According to optB86b-vdW, SbCl5·H2O (P1) has a V/N of 22.4 Å3/atom. As measured, NaSbS2 (P-1) has a volume of 23.95 Å³/atom (diffraction). At the PBE level, NaSbS2 (P2/c) shows a V/N of 23.7 Å3/atom. At the r²SCAN level, D022 hafnium trialuminide (#139) shows a V/N of 17.0 Å3/atom. Measurements on ZrNBr (Pmmn) find a volume of 21.37 Å³/atom (diffraction). At the r²SCAN level, β-zirconium nitride bromide shows a V/N of 19.4 Å3/atom. According to LDA, CsAgPtCl6 (F-43m) has a V/N of 25.8 Å3/atom. At the r²SCAN level, CaSeO3 (P41) shows a V/N of 14.1 Å3/atom. According to r2SCAN+U, Li2Ni3CoO8 (Cm) has a V/N of 9.2 Å3/atom. As measured, Bi2WO6 (Pca21) has a volume of 13.55 Å³/atom (diffraction). At the r²SCAN level, Bi2WO6 (Aea2) shows a V/N of 13.9 Å3/atom. At the r²SCAN level, Hf8Fe11Co4Zn (#12) shows a V/N of 14.4 Å3/atom. At the r²SCAN level, Cs2BaW2O8 (#166) shows a V/N of 20.0 Å3/atom. According to r²SCAN, Ra2LaPaO6 (#12) has a V/N of 18.5 Å3/atom. At the r²SCAN level, KMn2ScS4 (P-3m1) shows a V/N of 22.3 Å3/atom. At the PBE level, TiVNi2Ga2 (P63/mmc) shows a V/N of 13.4 Å3/atom. At the r²SCAN level, Ca2NiRhO6 (P21/c) shows a V/N of 10.7 Å3/atom. According to r²SCAN, Li2NiSi (#216) has a V/N of 11.4 Å3/atom. At the r²SCAN level, Ni5Ga3Ge2 (#63) shows a V/N of 12.8 Å3/atom. According to r2SCAN+rVV10, NpPtSn (F-43m) has a V/N of 24.6 Å3/atom. Experiment gives Li3P (P63/mmc) a volume of 14.63 Å³/atom (167 K, diffraction). According to LAK, hexagonal lithium phosphide (#194) has a V/N of 14.6 Å3/atom. According to r2SCAN+rVV10, NaSrTiRuO6 (#82) has a V/N of 11.4 Å3/atom. According to r²SCAN, AgVCl6 (#148) has a V/N of 22.8 Å3/atom. When BaYb2NiO5 (Immm) is measured, the volume is 13.11 Å³/atom (diffraction). According to r2SCAN+U, BaYb2NiO5 (#71) has a V/N of 13.3 Å3/atom. According to r²SCAN, ZrAl (P4/mmm) has a V/N of 19.2 Å3/atom. According to PBE, WFeP (#189) has a V/N of 12.3 Å3/atom. When NaZn4As3 (R-3m) is measured, the volume is 20.61 Å³/atom (200 K, diffraction). According to r2SCAN+rVV10, NaZn4As3 (#123) has a V/N of 20.4 Å3/atom.